titanium tin carbide MAX phase (P6$_3$/mmc, No. 194) by r2SCAN → rigidity modulus 100 GPa, E-modulus 245 GPa, Poisson ratio 0.22, volumetric mass density 6.32 g/cm³, bulk modulus (K) 146 GPa, elastic anisotropy index Aᵁ 0.00 [observed: shear modulus = 83.9 GPa, Young's modulus = 207.4 GPa, Poisson's ratio = 0.24, density = 6.36 g/cm³ (211 MAX phase, theoretical density from lattice parameters), bulk modulus = 152 GPa (MAX phase)]
MnPt$_2$Ti (P4/mmm, No. 123) by r2SCAN → rigidity modulus 88.1 GPa, E-modulus 230 GPa, Poisson ratio 0.30, volumetric mass density 13.8 g/cm³, bulk modulus (K) 194 GPa, elastic anisotropy index Aᵁ 0.20
AlNNd$_2$O$_3$ (I4mm, No. 107) by r2SCAN → rigidity modulus 118 GPa, E-modulus 293 GPa, Poisson ratio 0.25, volumetric mass density 7.26 g/cm³, bulk modulus (K) 191 GPa, elastic anisotropy index Aᵁ 0.17 [observed: density = 7.23 g/cm³ (tetragonal, X-ray density from lattice parameters)]
BaPtSr$_4$ (C2/c, No. 15) by r2SCAN → rigidity modulus 8.4 GPa, E-modulus 20.7 GPa, Poisson ratio 0.23, volumetric mass density 3.83 g/cm³, bulk modulus (K) 12.4 GPa, elastic anisotropy index Aᵁ 1.1
Ca2HfZrP4 (P2/m) by r2SCAN → rigidity modulus 60.7 GPa, E-modulus 148 GPa, Poisson ratio 0.22, volumetric mass density 4.66 g/cm³, bulk modulus (K) 86.8 GPa, elastic anisotropy index Aᵁ 0.48
Ga$_2$GeLa$_8$ (C2/m, No. 12) by r2SCAN → rigidity modulus 12.3 GPa, E-modulus 33.3 GPa, Poisson ratio 0.36, volumetric mass density 6.50 g/cm³, bulk modulus (K) 38.1 GPa, elastic anisotropy index Aᵁ 3.0
Ir$_2$P$_2$Y (P4/nmm, No. 129) by r2SCAN → rigidity modulus 72.8 GPa, E-modulus 195 GPa, Poisson ratio 0.34, volumetric mass density 11.1 g/cm³, bulk modulus (K) 201 GPa, elastic anisotropy index Aᵁ 0.50
Ta3Sb(PO4)6 (R3) by r2SCAN → rigidity modulus 31.4 GPa, E-modulus 79.3 GPa, Poisson ratio 0.26, volumetric mass density 4.17 g/cm³, bulk modulus (K) 55.0 GPa, elastic anisotropy index Aᵁ 1.5